Calculated properties

We ran HSE06 on Tl8RhU2 [P4/mmm, #123] and found that its density of states within about 0.4 eV of the Fermi level is 0.558 states/eV per atom, its spin polarisation near the Fermi level is 35.63 % and its largest spin moment on one atom is 2.299 μB.
When La3AsS [P21/m] is calculated with LDA (remark: doubtful: it includes the strain energy of another functional's geometry), the formation energy is -1.4 eV/atom.
We ran r2SCAN on Y3NbO7 [Pnma] and found that its hole mass (harmonic mean over directions) is 2.945 m_e, its shear modulus (Hill average) is 79.21 GPa, its Young's modulus (Hill average) is 199.7 GPa, its Poisson's ratio (Hill average) is 0.261 and its longitudinal speed of sound in a polycrystal is 6.745 km/s. As measured, Y3NbO7 (Fm-3m) has a Young's modulus of 236 GPa.
When Ga4NiPt2Y [R-3m, #166] is calculated with WC (remark: doubtful: it includes the strain energy of another functional's geometry), the formation energy is -0.7 eV/atom.
When Mn2Np [Fd-3m, #227] is calculated with r2SCAN-L, the density of states within about 0.2 eV of the Fermi level is 1.411 states/eV per atom, the spin polarisation near the Fermi level is 9.86 % and the largest spin moment on one atom is 1.705 μB. When Mn2Np (cubic Laves phase (MgCu2 type), Fd-3m) is measured, the ordered moment is 0.3 μB (for Np, neutron diffraction or Mössbauer).
When Ru4WTi5 [P4/mmm, #123] (on the lattice of V5WRu4) is calculated with r2SCAN, the elastic constant C33 is 528.0 GPa, the elastic constant C44 is 114.2 GPa, the Poisson's ratio (Hill average) is 0.315, the longitudinal speed of sound in a polycrystal is 6.886 km/s, the transverse speed of sound in a polycrystal is 3.580 km/s and the elastic Debye temperature is 500.3 K.
When ZnHg2Mg2Te5 [R3m, #160] (R3m order with 0% unlike pairs) is calculated with PBEsol (remark: doubtful: the gap is so narrow that the bands may be crossed or inverted), the theoretical band gap is 0.1 eV.
We ran WC on CuNbO3 [P21/c] and found that its theoretical smallest direct gap is 0.808 eV. When CuNbO3 (C2/m) is measured, the smallest direct gap is 2.09 eV (powder, diffuse reflectance).
We ran PET-OMat-S (machine-learned potential) on NiTaP [Pnma, #62] and found that its formation energy is -0.8 eV/atom.
We ran SOGGA on NbSn2S6 [C2/m] (+1.5% uniaxial strain along [001]) and found that its density of states within about 0.2 eV of the Fermi level is 0.212 states/eV per atom.
We ran PBEsol on Ca3In3Si2TaO14 [P321, #150] and found that its theoretical band gap is 2.9 eV.
We ran r2SCAN on K2N2F [C2/m] and found that its density of states within about 0.2 eV of the Fermi level is 0.456 states/eV per atom.
We ran MACE-MPA-0 (machine-learned potential) on Sn5Ba [P6/mmm, #191] and found that its lowest optical phonon at the zone centre (negative if imaginary) is 38.46 cm⁻¹.
We ran HSE06 on Ca4K2RbCsSb4 [I4mm, #107] and found that its formation energy is -0.9 eV/atom.
We ran PBEsol on Ga7P5Sb2 [R3m, #160] (-1.5% biaxial strain in the (10-10) plane) and found that its lattice constant a is 3.998 Å, its lattice constant c is 67.41 Å, its density is 4.796 g/cm³, its mean distance to the nearest neighbour is 2.367 Å, its shortest distance from P to its first shell of neighbours is 2.316 Å and its longest distance from P to its first shell of neighbours is 2.410 Å.
We ran PBEsol on Al6WNb [Cmmm, #65] and found that its formation energy is -0.3 eV/atom.
We ran PBEsol on Ni4Ru2WNbSi10 [C2, #5] (at 3 GPa) and found that its volume is 14 Å³/atom.
We ran r2SCAN on Ca2CoCuO4 [Immm] (Immm order with 100% unlike pairs) and found that its theoretical band gap is 0.0 eV.
We ran optPBE-vdW on La2Cs2SSe3 [P3m1, #156] and found that its elastic Debye temperature is 197.4 K.
We ran MACE-MPA-0 (machine-learned potential) on TaZrSc6 [Pmm2, #25] and found that its volume is 22 Å³/atom.
We ran PET-OMat-S (machine-learned potential) on Al3Co4W [I4/mmm, #139] and found that its elastic constant C44 is 120.6 GPa, its Poisson's ratio (Hill average) is 0.283, its longitudinal speed of sound in a polycrystal is 6.021 km/s, its transverse speed of sound in a polycrystal is 3.312 km/s and its elastic Debye temperature is 476.3 K.
We ran B1WC on SnSeTe [P1] and found that its theoretical smallest direct gap is 0.827 eV.
When InCdLiSe3 [Cm, #8] (+3% biaxial strain in the (010) plane) is calculated with PBEsol, the electron effective mass is 0.14 m_e.
We ran PBEsol on Co2Hf2SiGe3 [Amm2, #38] and found that its density of states within about 0.2 eV of the Fermi level is 0.450 states/eV per atom.